Calculated properties

compound & symmetry & case & experiment & theory & remark & result \\
\hline
rock-salt NaI & - & - & formation enthalpy -1.491 eV/atom (298 K) & DFT (PBE) & - & enthalpy of formation -1.39 eV/atom \\
Pb$_{4}$S$_{2}$SeTe & P2/m & neutral Te on the S site (Te$_\text{S}$) (site 1 of 2), calculated in a cell of 32 atoms & - & HSE06@PBE & - & calculated largest energy gap near the Fermi level 0.559 eV; calculated gap between the highest occupied and lowest unoccupied levels 0.559 eV \\
GaAlO$_{3}$ & R32 & O-site Cl (Cl$_\text{O}$) (site 1 of 2), site fraction 1/24 & - & PBE+D3 & doubtful: it includes the strain energy of another functional's geometry & substitution energy E$_{sub}$ 6.52 eV \\
MgNi$_{2}$AgGe$_{2}$ & Pmn2$_{1}$ & (1 0 0) slab, film thickness 8.1 Å & - & DFT (PBE) & - & mean density of states in a window of roughly ±0.2 eV centred on E$_{F}$ 0.533 states/eV per atom \\
LaRhGe$_{3}$ & I4mm & (1 0 0) slab, film thickness 8.8 Å & - & DFT (PBEsol) & - & mean density of states in a window of roughly ±0.2 eV centred on E$_{F}$ 0.482 states/eV per atom \\
Al$_{2}$NP & R3m & neutral P on the Al site (P$_\text{Al}$) (4-fold site), calculated in a cell of 28 atoms & - & mBJ & doubtful & net μ$_{spin}$ per cell 0.100 Bohr magnetons; maximum local spin moment 0.004 Bohr magnetons \\
Ti2HfCN2 & P-3m1 & - & - & DFT-LDA & - & average volume per atom 10.1 Å^3/atom \\
MoSeTe & P3m1 & - & - & rev-vdW-DF2 & - & average volume per atom 22.8 Å^3/atom \\
MgSn$_{3}$Ge$_{2}$Si$_{2}$N$_{8}$ & P1 & - & - & SevenNet-0 (machine-learned potential) & - & bulk modulus B$_{0}$ 93 GPa \\
NiAl$_{2}$ & P$\bar{3}$m1 & (10$\bar{1}$0) slab, film thickness 12.0 Å & - & DFT (PBEsol) & - & surface energy 1.26 J m⁻² \\
ordered Sn$_{0.25}$Si$_{0.25}$Ge$_{0.5}$ & P3m1 & - & - & DFT (PBEsol) & - & a 4.117 angstrom; length of lattice vector c 6.793 angstrom \\
AgPb$_{4}$ & Ccce & - & - & SevenNet-l3i5 (machine-learned potential) & doubtful: it relaxed to a cell whose proportions differ from the given one's by over 8% & enthalpy of formation 0.05 eV/atom \\
3R-MoS$_{2}$ & - & - & volume 17.68 Å³/atom (diffraction) & PBE+D3(BJ) & - & average volume per atom 17.2 Å^3/atom \\
RuNi$_{2}$Si$_{6}$ & Immm & (0 0 1) slab, film thickness 17.5 Å & - & DFT (PBE) & - & surface energy 1.63 J m⁻² \\
GeSSe & P$\bar{3}$m1 & neutral vacancy on the S sublattice (V$_\text{S}$), 54-atom supercell, referenced to the pure elements & - & PBE+D3(BJ) & - & ΔE$_{f}$ 1.38 eV \\
BiInTe$_{3}$ & C2/m & two-dimensional structure, 2-layer stack & - & PBE+D3(BJ) & doubtful: the cells may differ in a second way, such as a distortion that only some of them made, so their differences needn't come from the stated change & IP 5.23 eV \\